Calculated properties

[optB88-vdW] Rb₃Ta₂AsS₁₁ (space group No. 9): volume = 26 Å^3/atom; vs observed: volume 25.67 Å³/atom (100 K, diffraction)
[HSE06] zinc-blende InP (space group No. 216): calculated Eg (direct) = 1.36 eV; vs observed: band gap 1.34 eV (zincblende, 300 K, direct)
[vdW-DF3-opt2] CsCl-type HfRu: volume = 17 Å^3/atom; vs observed: volume 16.90 Å³/atom (diffraction)
[r²SCAN+D3] LuN (space group No. 225): formation energy per atom = -2.1 eV/atom; vs observed: formation enthalpy -339 kJ/mol (rock salt)
[rVV10] KYbSiS₄ (space group No. 4): magnetic moment per atom = 0.1 μB/atom
[HSE06+D3] K₃SmGa₃B₁₂S₁₂I (space group No. 182) (remark: 4f levels left out): calculated band gap Eg = 3.5 eV; vs observed: optical gap 2.35 eV (diffuse reflectance)
[HSE06+D3] CsGdCdSe3 (space group Cmcm): volume = 30 Å^3/atom; vs observed: volume 31.48 Å³/atom (153 K, diffraction)
[AM05] chrysoberyl (BeAl₂O₄): bulk modulus B = 222 GPa; vs observed: bulk modulus 242 GPa
[HSE06] C15 ScAl₂ (space group No. 227): cell length a = 7.568 Å; vs observed: a = 7.58 Å (powder XRD)
[HSE06+D3] L12 LaPd₃ (space group No. 221): formation energy per atom = -1.0 eV/atom
[vdW-DF-cx] K3NaSn3Se8 (space group P4/nbm): volume = 30 Å^3/atom
[RPBE] cubic KZnF₃: cell length a = 4.209 Å; vs observed: a = 4.056 Å
[r²SCAN] L12 Cu₃Au: crystal cohesive energy = 3.81 eV/atom
[r²SCAN, corrected for spin-orbit coupling] tetragonal BiOCl: formation energy per atom = -1.3 eV/atom; vs observed: formation enthalpy -366.9 kJ/mol (tetragonal, 298 K)
[B3LYP] RbClO₃ (space group No. 160): formation energy per atom = -0.7 eV/atom; vs observed: formation enthalpy -402.9 kJ/mol, or -0.8352 eV/atom (298 K)
[HSE06+D3] β-Ga2Se3 (space group Cc): cell length a = 6.605 Å, lattice constant b = 11.527 Å, c-axis lattice parameter = 6.593 Å, crystallographic angle β = 108.85 degrees; vs observed: a = 6.661, b = 11.652, c = 6.649 Å (X-ray powder diffraction, on the paper's own axes)
[LDA] antifluorite Na₂Se: volume = 24 Å^3/atom; vs observed: volume 26.31 Å³/atom (diffraction)
[GGA-PBE] CaFe₄Sb₁₂ skutterudite: longitudinal sound speed = 4.48 km/s, transverse elastic wave velocity = 2.57 km/s, Debye temperature = 297 K
[r²SCANh] wurtzite GaN: ε∞ = 5.17; vs observed: electronic permittivity 5.35 (hexagonal, 298 K)
[LAK] α-As₂Te₃ (space group No. 12): aggregate shear modulus = 9.81 GPa, polycrystalline Young's modulus E = 24.9 GPa, effective isotropic Poisson ratio = 0.271, stiffness matrix element C11 = 24.7 GPa, stiffness matrix element C12 = 7.8 GPa, stiffness matrix element C13 = 8.6 GPa
[BLYP] ZrS₃ (space group No. 11) (remark: it relaxed far from the starting structure): formation energy per atom = -1.2 eV/atom; vs observed: formation enthalpy -619.8 kJ/mol (powder, assessed value from Chemical Thermodynamics of Zirconium)
[r²SCAN+rVV10] K₃B₆O₁₀Br (space group No. 160): formation energy per atom = -2.6 eV/atom
[GGA-PBEsol] KEuGeS₄ (space group No. 4): spin contribution to the Eu magnetic moment = 6.35 Bohr magnetons
[LAK] BiCu3S3 (space group P212121): volume = 21 Å^3/atom; vs observed: volume 19.26 Å³/atom (diffraction)